First-principles data

Formula & Symmetry & Case & Theory & Volume [Å³/atom] & measured \\
\hline
barium lead zirconium oxide (BaPb$_{2}$Zr$_{3}$O$_{9}$) & Amm2, No. 38 & - & PBEsol & 15 & - \\
hafnium tungsten sulfide (HfWS$_{5}$) & I4mm, No. 107 & at p = 2 GPa & WC & 33 & - \\
magnesium manganese sulfide (MgMn$_{2}$S$_{4}$) & Fd-3m, No. 227 & -1.5% strain applied along the [110] axis & PET-OMat-S (machine-learned potential) & 20 & - \\
thallium tin chloride (Tl$_{2}$SnCl$_{6}$) & Fm-3m, No. 225 & -2.4% equibiaxial strain in (001) & LDA & 24 & unstrained Tl2SnCl6 (Fm-3m): volume 27.53 Å³/atom (diffraction) \\
Pt$_{8}$Ge$_{3}$Si$_{5}$ & Pm, No. 6 & +1% equibiaxial strain in (001) & PBE & 16 & - \\
monoclinic LiYO$_{2}$ & - & -1.2% strain applied along the [010] axis & PET-OMAD-S (machine-learned potential) & 13 & unstrained LiYO2 (P21/c): volume 12.87 Å³/atom (diffraction) \\
gold indium gallium oxide (Au$_{2}$InGaO$_{4}$) & C2/m, No. 12 & -1% strain applied along the [001] axis & PET-MAD-S 1.6 (machine-learned potential) & 13 & - \\
ruthenium cobalt nickel silicide (RuCo$_{2}$NiSi$_{4}$) & R-3m, No. 166 & -3.6% strain applied along the [11-20] axis & PBE & 11 & - \\
CsSmMnSe4 & P212121 & - & PBE & 31 & - \\
NaCl-type ScAs & - & - & rev-vdW-DF2 & 20 & volume 20.39 Å³/atom (diffraction) \\
GeSi$_{5}$ & P3m1, No. 156 & at p = 1 GPa & PBEsol & 20 & - \\
MoSSe & P-6m2 & -1% biaxial strain in the (0001) plane & PBE+D3(BJ) & 18 & - \\
molybdenum titanium sulfide (Mo$_{3}$TiS$_{8}$) & P-6m2, No. 187 & - & LDA & 17 & - \\
intermetallic HfCoAl & Amm2, No. 38 & - & PBE & 15 & - \\
intermetallic Co$_{3}$Al$_{5}$ & Pm, No. 6 & -2% equibiaxial strain in (001) & PBEsol & 12 & - \\
hafnium selenide (HfSe$_{2}$) & Fm-3m, No. 225 & - & PBE+D3(BJ) & 23 & - \\